AlCu₂Co [P4mm], substitutional manganese on the copper site (next to 2 Al, 4 Co and 8 Cu), 1 in 16 / PET-OMat-S (machine-learned potential) / ΔE_sub: -0.13 eV
enargite-type Cu₃PS₄ / HSEsol / calculated width of the largest electronic gap close to E_F: 2.221 eV / calculated electronic gap between occupied and empty levels: 2.221 eV
MoHfN₂O₂(110) surface [C2/m], 7.5 Å film / r2SCAN / ionization potential: 6.91 eV
Ni₂Fe₃(110) surface [I4/mmm], 7.1 Å film / r2SCAN / magnetic moment: 2.04 μ_B/atom
ordered Ga₀.₅Al₀.₅N [Pmn2₁] / HSE06@PBE / calculated direct band gap: 4.272 eV
TaTiSi₄ [P2/c] / PBEsol / DOS within ~0.4 eV of E_F: 0.286 states/eV per atom
CdHgZnS3 [Cm], (010) surface, 8.1 Å film / PBE+D3 / ionization potential: 5.76 eV
SnAgAu₂(001) surface [Cmcm], 9.8 Å film / PBEsol / workfunction: 4.67 eV
MnTi₂B₆ [R-3m] / MACE-MPA-0 (machine-learned potential) / ΔH_f: -0.80 eV per atom
pyrophanite (TiMnO₃) [R-3], substitutional vanadium on the titanium site, 1 in 8 / PBEsol / unit-cell parameter a: 5.061 angstrom / length of lattice vector c: 14.08 angstrom / average distance from the dopant site to its 6 nearest neighbors: 1.960 angstrom / lattice volume change on a per-atom basis: -0.692 %
ordered BiBr₀.₅I₂.₅ [Cm], neutral native bismuth interstitial, 24-atom cell / PBE+D3(BJ) (remark: doubtful) / total spin moment m_s of the cell: 0.500 Bohr magnetons / maximum spin magnetic moment on a single atom: 0.060 Bohr magnetons
MgZnS2 [P-4m2] / PBE+D3 / atomic volume: 21.1 Å³/atom
AgLaO₂(11-20) surface [R-3m], 3.8 Å film / PBE+D3(BJ) / ionization potential: 4.62 eV
rock-salt NaCl [Fm-3m], (110) surface, 15.8 Å film / PBEsol / surface energy σ: 0.35 J m-2; vs lab value: NaCl (Fm-3m): surface energy 0.3 J/m² (single crystal)
Na3OCl [Pm-3m], S substituting for Cl, 1 in 8 / PBE0 / total spin moment m_s of the cell: 1 Bohr magnetons / maximum spin magnetic moment on a single atom: 0.218 Bohr magnetons
CoGe₂(10-10) surface [P-3m1], 7.9 Å film / PBE / workfunction: 4.46 eV
cotunnite-type SnCl₂, substitutional indium on the tin site, 1 in 8 / rev-vdW-DF2 / unit-cell parameter a: 7.741 angstrom / length of lattice vector b: 4.369 angstrom / length of lattice vector c: 9.141 angstrom / average distance from the dopant site to its 7 nearest neighbors: 2.916 angstrom / lattice volume change on a per-atom basis: -0.597 %
Al₂MgS₂Se₂ [I4₁md], neutral native aluminum interstitial, 28-atom cell, from the pure elements / PET-MAD-S 1.6 (machine-learned potential) / formation energy E_f: 3.24 eV
α-Ta, substitutional manganese, 12.5% Mn / WC / DOS within ~0.4 eV of E_F: 1.188 states/eV per atom
BiCuSCl₂ [Cmcm] / PBE / atomic volume: 22.6 Å³/atom; vs lab value: volume 21.81 Å³/atom (diffraction)
fcc Co(110) surface, 6.2 Å film / MEAM (force field) / surface energy σ: 2.09 J m-2; vs lab value: Co (Fm-3m): mean surface energy 2.282 J/m² (high temperature, near melting point)
PbZnPdRu [P4mm] / r2SCAN / DOS within ~0.4 eV of E_F: 0.431 states/eV per atom
Hg₁₀CdZnTe₁₂ [P1] / HSE06@PBE / calculated band-gap energy: 0.75 eV
Pd [Fm-3m] / PET-OMat-S (machine-learned potential) / atomic volume: 15.3 Å³/atom; vs lab value: volume 14.75 Å³/atom (diffraction)